C12H8FeN10 (C2/m): calculated and measured properties

Volume. In the lab it is 12.51 Å³/atom (293 K, diffraction). Calculations give 11.07 Å³/atom with r2SCAN+rVV10.